Volume, by material and method

ZrSiTe (P4/nmm): calculated: DFT (LDA) 20.45 Å³/atom; PET-OMAD-S+D3(BJ) (machine-learned potential) 19.53 Å³/atom; DFT (r2SCAN) 23.28 Å³/atom | lab: 21.58 Å³/atom (diffraction); 21.66 Å³/atom (295 K, diffraction)
FeSb2S4 (Pnma): calculated: PET-MAD-S 1.6 (machine-learned potential) 20.41 Å³/atom | lab: 21.65 Å³/atom (diffraction); 21.77 Å³/atom (diffraction)
NH4NaNi3(P2O7)2·2H2O (C2/c): calculated: r²SCAN+U 10 Å³/atom | lab: 9.92 Å³/atom (diffraction)
Er(ClO4)3 (P63/m): calculated: DFT (r2SCAN) 12.79 Å³/atom | lab: 12.81 Å³/atom (diffraction)